DFT results

LDA run on trigonal Ba3Mg2Cu2P4 [P-3m1, trigonal], at the lattice parameters of Ba3Mg2Cu2As4 finished: calculated band-gap energy = 0.28 eV
HSE06 run on tetragonal Fe3Pt2Pd [P4/mmm, tetragonal] finished: calculated band-gap energy = 0.00 eV
AM05 run on Ba2CuO2F [R-3m], +2% biaxial strain in the (0001) plane finished: calculated band-gap energy = 2.19 eV
HSE06 run on tetragonal Nb5Mo3 [P4/mmm, tetragonal] finished: calculated band-gap energy = 0.00 eV
r2SCAN run on cubic Lu3GaC [Pm-3m, cubic] finished: calculated band-gap energy = 0.00 eV
HSE06 run on InBi [P4/nmm], +2.4% biaxial strain in the (001) plane finished: calculated band-gap energy = 0.00 eV
HSE06 run on orthorhombic AlGa2N3 [Imm2, orthorhombic] finished: calculated band-gap energy = 3.77 eV; vs expt.: AlGa2N3 (alloy, P63mc): band gap = 4.09 eV (film, photoluminescence peak)
HSE06 run on CsAg2RhF6 [R-3] finished: calculated band-gap energy = 3.93 eV
QSGW run on orthorhombic MgAlInS4 [P222, orthorhombic] finished: calculated band-gap energy = 4.02 eV
HSE06 run on Fe2Pt [Cmmm] finished: calculated band-gap energy = 0.00 eV
LDA run on monoclinic SrO2 [C2/c, monoclinic], at 2.5 GPa finished: calculated band-gap energy = 2.97 eV
DD-r2SCANH run on monoclinic Ba2CaSnSe4 [P2/m, monoclinic] finished: calculated band-gap energy = 2.58 eV